DFT results

Task: estimate the DFT (PBEsol) result for Y<sub>3</sub>Sc<sub>2</sub>InN<sub>6</sub> (P3m1, no. 156).
Answer: volume 12.9 Å³/atom

Task: estimate the DFT (PBEsol) result for RuMnCoSi (F-43m, no. 216).
Answer: volume 11.7 Å³/atom

Task: estimate the SevenNet-0 (machine-learned potential) result for Pd<sub>3</sub>Sn (P-6m2, no. 187) (-1.2% (0001) biaxial strain).
Answer: volume 17.4 Å³/atom
Experiment gives unstrained Pd3Sn (Pm-3m) a volume of 15.71 Å³/atom (diffraction).

Task: estimate the DFT (PBEsol) result for Cd<sub>5</sub>SeTe<sub>4</sub> (R3m, no. 160).
Answer: volume 33.0 Å³/atom

Q: What does GFN1-xTB (tight binding) give for willemite-II Si<sub>3</sub>N<sub>4</sub> (+2.4% (111) biaxial strain)?
A: The volume is 10.8 Å³/atom.
Measurements on unstrained Si3N4 (P63/m) find a volume of 10.42 Å³/atom (diffraction).

Task: estimate the DFT (LDA) result for B2 ScCu.
Answer: volume 16.0 Å³/atom
In the lab, it shows a volume of 17.26 Å³/atom (diffraction).

Q: What does PET-OMat-S (machine-learned potential) give for SnZnO<sub>2</sub> (P-4m2, no. 115)?
A: The volume is 15.9 Å³/atom.

Q: What does DFT (PBEsol) give for AuZn (Fd-3m, no. 227)?
A: The volume is 15.6 Å³/atom.
Measurements on AuZn (Pm-3m) find a volume of 15.58 Å³/atom (diffraction).